Computed values

Q: What does DFT (r2SCAN) give for a (112)-oriented surface of scheelite-type KIO₄?
A: The surface energy per unit area is 0.23 J m⁻².

Task: estimate the DFT (r2SCAN) result for wurtzite MnO.
Answer: B0 118 GPa
As measured, MnO (Fm-3m) has a bulk modulus of 154 GPa.

Q: What does DFT (r2SCAN) give for Ru₅ZnSi₄ [R-3m]?
A: The B0 is 264 GPa.

Task: estimate the DFT (r2SCAN) result for Sr₃Cu₂Fe₂O₅S₂ [I4/mmm].
Answer: net magnetic moment μ 0.00 μB/atom